DFT results

PBEsol predicts that Zr2VRu3Si3 in No. 38 has a magnetic moment of 0.09 μB/atom.
r²SCAN predicts that RbK2Fe3F9 in No. 194 has a magnetic moment of 0.54 μB/atom.
As measured, CoPt (P4/mmm) has a net moment of 1.2 μB/atom. WC gives L10 CoPt in P4/mmm a magnetic moment of 1.09 μB/atom.
PBE predicts that WVO4 in No. 13 has a magnetic moment of 0.50 μB/atom.